Calculated properties

Task: estimate the GW (G0W0@PBEsol) result for Mg2Cd3STe4 (Imm2).
Answer: calculated band gap 1.7 eV

Task: estimate the DFT (PBEsol) result for the (110) face of GaCoRhFe (F-43m) (film 6.2 angstroms in thickness).
Answer: surface energy 2.1 J/m2

Task: estimate the HISS result for a (010) film of Ru3Ga2Al (about 13 Å thick ({110} on the underlying cubic axes)).
Answer: work function 4.8 eV

Task: estimate the r2SCAN+D3(BJ) result for MoZrS2Te2 (Cm).
Answer: lattice constant a 13.21 Å, lattice constant b 3.516 Å, lattice constant c 6.174 Å and β of the conventional cell 99.37 °

Q: What does optB88-vdW give for the (11-20) face of Sr2CN2F2 (P-3m1) (film 10.0 angstroms in thickness)?
A: The calculated smallest direct gap is 2.649 eV.

Task: estimate the MACE-MPA-0 (machine-learned potential) result for the point defect Nb_Pt in L12 Pt3V (1-in-24 replacement).
Answer: substitution energy -0.3 eV

Q: What does HISS give for the (11-20) face of CuNiMo (P-6m2) (film 4.1 angstroms in thickness) (remark: doubtful: it includes the strain energy of another functional's geometry)?
A: The surface energy is 2.3 J/m2.

Q: What does DFT (r2SCAN) give for the point defect Ag_W in β-tungsten diphosphide (25% Ag doping) (remark: doubtful: the average over energy may be far from the value at the Fermi level itself, and can even change the other way)?
A: The density of states within about 0.4 eV of the Fermi level is 0.257 states/eV per atom.

Q: What does DFT (r2SCAN) give for the (100) face of AgYCaS3 (P21/m) (film 7.3 angstroms in thickness)?
A: The electron affinity is 4.0 eV.

Q: What does optB88-vdW give for CoB2O4 (cobalt metaborate) (C2/c) (remark: not the ground state)?
A: The calculated gap between filled and empty levels is 0.080 eV.

Q: What does HSEsol give for MoP (Pnma)?
A: The calculated band gap is 0.0 eV.
Measurements on MoP (P-6m2) find a band gap of 0 eV (a metal, no gap).

Q: What does SevenNet-0 (machine-learned potential) give for the point defect V_Y (q = 0) in BaY2O4 (barium yttrium oxide) (Cmcm) (28-atom host supercell, chemical potentials taken from the elemental phases)?
A: The formation energy is 11.7 eV.

Q: What does WC give for the (110) surface of ZrRhCuIn (F-43m) (6.8 Å film)?
A: The work function is 3.8 eV.

Task: estimate the DFT (PBEsol) result for Bi2Sn2Cs2I3Br9 (P1).
Answer: density 4.194 g/cm³, mean distance to the nearest neighbour 2.983 Å, lattice constant a 7.554 Å, lattice constant b 7.618 Å, lattice constant c 15.99 Å and mean distance from Br to its 2 nearest neighbours 2.912 Å

Q: What does hybrid DFT (HSE06) give for the (001) surface of AgNO3 (P21212) (5.1 Å film)?
A: The calculated smallest direct gap is 4.707 eV.

Task: estimate the DFT (LDA) result for Hf substituting for Zr in ZrS2 (P63mc) (1 in 8) (remark: doubtful: it includes the strain energy of another functional's geometry).
Answer: substitution energy 0.0 eV

Task: estimate the hybrid DFT (HSE06) result for the (100) face of AgSO4 (silver(II) sulfate) (I-4) (film 8.8 angstroms in thickness) (remark: doubtful: it includes the strain energy of another functional's geometry).
Answer: surface energy 0.1 J/m2

Task: estimate the DFT (PBEsol) result for the point defect V_Ta (q = 0) in BiPd6Ta (P4/mmm) (supercell of 32 atoms).
Answer: density of states within about 0.4 eV of the Fermi level 0.432 states/eV per atom

Q: What does B3LYP give for the point defect Ga_As (q = 0) (next to 2 Al and 2 Ga) in Al5GaP4As2 (Cm) (supercell of 36 atoms) (remark: doubtful)?
A: The net spin moment of the cell is 2 μB.

Task: estimate the PET-MAD-S 1.6 (machine-learned potential) result for the (11-20) face of CsIF6 (cesium hexafluoroiodate(V)) (R-3) (film 16.2 angstroms in thickness).
Answer: surface energy 0.0 J/m2

Q: What does DFT (r2SCAN) give for the point defect P_Se (site 1 of 3) in Mo2Nb2S5Se3 (P1) (1-in-6 replacement)?
A: The density of states within about 0.4 eV of the Fermi level is 0.518 states/eV per atom.

Q: What does DFT (r2SCAN) give for the point defect V_N (q = 0) (site 5 of 5) in WNb5CN5 (Cm) (36-atom host supercell, chemical potentials taken from the elemental phases)?
A: The formation energy is 2.9 eV.

Task: estimate the MACE-MPA-0 (machine-learned potential) result for the (001) face of Co4TiGe6 (I-42m) (film 12.7 angstroms in thickness).
Answer: surface energy 1.4 J/m2

Task: estimate the DFT (LDA) result for the point defect P_N in Cr3CN (Cmcm) (1-in-6 replacement).
Answer: density of states within about 0.4 eV of the Fermi level 0.875 states/eV per atom

Q: What does DFT (r2SCAN) give for the (100) face of Cu2SnS3 (dicopper tin trisulfide) (Cmc21) (film 5.7 angstroms in thickness)?
A: The calculated band gap is 1.1 eV.

Task: estimate the rVV10 result for the (10-10) face of Bi2Hg (P-3m1) (film 3.9 angstroms in thickness).
Answer: work function 4.4 eV

Task: estimate the DFT (LDA) result for a 2D sheet of SnCu2Cl6.
Answer: electron affinity 5.3 eV

Task: estimate the MACE-MPA-0 (machine-learned potential) result for Cu2RhFe (I-4m2).
Answer: bulk modulus 171 GPa

Task: estimate the DFT (r2SCAN) result for the point defect Hf_Zr (site 1 of 2) in ordered Zr0.75Ti0.25N (I4/mmm) (8.33% Hf doping).
Answer: lattice constant a 4.514 Å, lattice constant c 9.013 Å, mean distance from the doped site to its 6 nearest neighbours 2.226 Å and change in volume per atom -0.239 %

Q: What does DFT (PBEsol) give for a neutral In vacancy in TaFe4In (F-43m) (24-atom cell, from the pure elements)?
A: The formation energy is 2.6 eV.

Q: What does PET-OMAD-S (machine-learned potential) give for Ga2In2PSb3 (R-3m)?
A: The volume is 23 Å³/atom.

Q: What does MACE-MPA-0 (machine-learned potential) give for the (010) face of CrIn2TeO8 (Cmmm) (film 10.3 angstroms in thickness)?
A: The surface energy is 0.5 J/m2.